crystal & symmetry & system & method & remark & result & observed \\
\hline
Ni2Co3Pd & P-6m2 & -1.5% biaxial strain in the (11-20) plane, other dimensions held & HSE06 & - & computed band gap 0.00 eV & - \\
Au2In2Sb & No. 164 & - & MACE-MPA-0 (machine-learned potential) & without LO-TO splitting & top optical phonon 122 cm⁻¹ & - \\
Pb2Sn2Te2SSe & No. 8 & - & r2SCAN & - & highest zone-centre vibration of the computed cell 201.8 cm⁻¹; energy of mixing from Pb2Sn2S3Se and Pb2Sn2Te3Se in the Cm structure 14.62 meV/atom & - \\
tetragonal GeO2 & - & sheared by +1.8% between the [001] and [100] axes & rigid-ion Morse (force field) & without LO-TO splitting & top optical phonon 975 cm⁻¹ & unstrained GeO2 (rutile-type, P42/mnm): highest zone-centre phonon 873 cm⁻¹ (300 K, micro-Raman spectroscopy) \\
SrCu2SiS4 & No. 121 & (001) in-plane biaxial strain of +3.6%, no out-of-plane cell relaxation & HSE06 & - & computed band gap 2.24 eV & unstrained SrCu2SiS4 (trigonal): band gap 3.4 eV \\
Sb2Te & No. 129 & - & rVV10 & - & density of states within about 0.2 eV of the Fermi level 0.518 states/eV per atom & - \\
FePd3 & P4/mmm & - & PBEsol+DMFT & - & largest lasting moment of a d shell in the paramagnet 2.972 μB; largest instantaneous moment of a d shell 3.082 μB & - \\
AlB2-type ScZn2 & - & (0001) in-plane biaxial strain of -3%, no out-of-plane cell relaxation & PBEsol & - & lowest optical phonon at the zone centre (negative if imaginary) 117.2 cm⁻¹ & - \\